Computed values

- InGa2P3 in C2, (100) surface, 17.7 Å film: HISS+SOC calculated smallest direct gap 2.101 eV
- MgCd2Se2Te in P3m1: HSEsol calculated smallest direct gap 1.162 eV
- cubic barium difluoride(110) slab in Fm-3m, 6.5 Å film: HSE06 calculated smallest direct gap 7.014 eV [experiment: bulk BaF2 (Fm-3m): smallest direct gap = 11.0 eV (far-UV reflectance)]
- GaAl3AsSb3(11-20) slab in P3m1, 8.5 Å film: PBEsol calculated smallest direct gap 1.282 eV
- CuAlTe2 (copper aluminium ditelluride) in Pm: HSE06+D3 (remark: doubtful) calculated smallest direct gap 1.437 eV [experiment: CuAlTe2 (I-42d): band gap = 2.06 eV (approximate)]
- Al2BAs3, (010) film, about 11 Å thick (on the ordered crystal's own axes), with P for the outermost As: HSE12s calculated smallest direct gap 1.464 eV
- Cs2GeI4 in I4/mmm, (100) surface, 8.7 Å film: HSE06 calculated smallest direct gap 1.562 eV
- BeAs2(001) slab in P2_1/c, 11.0 Å film: mTASK calculated smallest direct gap 0.638 eV
- GeS2 (germanium disulphide) in Fdd2, (100) face, 6.4 Å film: r2SCAN calculated smallest direct gap 1.663 eV
- Mg2ZnO3(010) slab in Cmmm, 6.4 Å film: HSE06 calculated smallest direct gap 4.361 eV
- CdI2 in P-3m1, sheet, 2 layers: HSE06+D3 calculated smallest direct gap 3.558 eV [experiment: CdI2 (P63mc): smallest direct gap = 3.8 eV (at an unstated temperature, by optical reflectivity, on a single crystal)]
- NiO2 (nickel(IV) oxide) in R-3m, 2D form, 3 layers: rVV10 calculated smallest direct gap 1.171 eV
- LiGaO2 (lithium metagallate) in I-42d: r2SCAN calculated smallest direct gap 3.957 eV [experiment: LiGaO2 (orthorhombic, Pna21): band gap = 5.6 eV]
- In2Sb4Te9 in Cm, 2D form, 2 layers: vdW-DF calculated smallest direct gap 0.432 eV
- InSiO3(11-20) slab in P-31m, 7.1 Å film: HISS calculated smallest direct gap 4.421 eV
- CsRbPb2Bi2 in Imm2, (010) surface, 7.0 Å film: HSE06 calculated smallest direct gap 1.248 eV
- Sc2Bi2Sb2Te9 in Cm: vdW-DF-cx calculated smallest direct gap 0.765 eV
- ScSeS in P-1, (100) surface, 11.2 Å film: HSE06 (remark: doubtful: the k-mesh, or the interpolation on it, may be too coarse) calculated smallest direct gap 1.355 eV
- Rb4Au2O(010) slab in C2/m, 4.3 Å film: vdW-DF-cx calculated smallest direct gap 1.708 eV
- SrLaAgSe3 in P21/m: r2SCAN calculated smallest direct gap 1.523 eV
- NaHF2 (sodium acid fluoride) in Pnnm, (001) face, 6.9 Å film: SCAN+rVV10 calculated smallest direct gap 7.453 eV
- MgSnSi2O6 in R3, 2D form, 3 layers: HSE06+D3 calculated smallest direct gap 2.744 eV
- CdZn3Se3Te in P3m1, (11-20) surface, 8.2 Å film: PBEsol calculated smallest direct gap 1.685 eV
- Mg2SeI2 in R-3m, 2D form, 3 layers: HSE12 calculated smallest direct gap 4.237 eV
- CsAsH(010) slab in C2/m, 11.3 Å film: HSE06 calculated smallest direct gap 0.898 eV
- MgZnSe2(100) slab in Pmn2_1, 4.1 Å film: HSEsol calculated smallest direct gap 3.726 eV
- InAl2N3(010) slab in Cc, 14.6 Å film: HSE06 calculated smallest direct gap 2.768 eV
- AsSeCl in P2_1/m, 2D form, 2 layers: MS2 calculated smallest direct gap 1.309 eV
- BaZnO2 (barium zinc oxide) in Pnma, (100) face, 9.0 Å film: HISS+SOC calculated smallest direct gap 3.057 eV
- CuBiS2 in R-3m: HSEsol calculated smallest direct gap 2.308 eV [experiment: CuBiS2 (Pnma): band gap = 1.65 eV (approximate value)]
- Na4SnSe4(001) slab in P-42_1c, 10.9 Å film: HSE06 calculated smallest direct gap 2.623 eV
- Ga2S2Te in Cc, (010) surface, 13.9 Å film: HSE06 calculated smallest direct gap 1.800 eV